compound	space group	system	theory	result	measured
GaAl₃Sb₄	I-42m	(101)-oriented surface	r2SCAN meta-GGA	surface energy γ 0.81 J m-2	-
CaLaAsTe	R3m	-	HSE06 hybrid DFT	calculated minimum direct energy gap 1.94 eV; calculated band gap including spin-orbit coupling 1.06 eV	-
MnCo₂Ga₃	P-3m1	-	r2SCAN meta-GGA	largest atomic magnetic moment 3.39 μ_B; spontaneous magnetization 0.77 T; modulus of the electron spin polarization P(EF) 9 %; energy of the lowest non-ferromagnetic order relative to the ferromagnetic state 18.4 meV per magnetic atom	-
SrO₂	Pa-3	-	r2SCAN meta-GGA	atomic volume 15.9 A^3/atom	SrO2 (I4/mmm): volume 13.76 Å³/atom (diffraction)
Na2BaTe2	P-3m1	-	r2SCAN meta-GGA	atomic volume 36.8 A^3/atom	-
Ta₃C	P6₃/mmc	(0001)-oriented surface	r2SCAN meta-GGA	surface energy γ 2.72 J m-2	-
LaPd4AuSi	P4/mmm	-	r2SCAN meta-GGA	K0 131 GPa	-
Cu₁₁Hg₄Si₅Te₂₀	I-42m	-	r2SCAN meta-GGA	density 6.32 g/cc; ΔE vs. competing phases 4 meV per atom; cohesion energy 2.98 eV atom⁻¹; DOS at the Fermi level 0.18 per eV per atom	-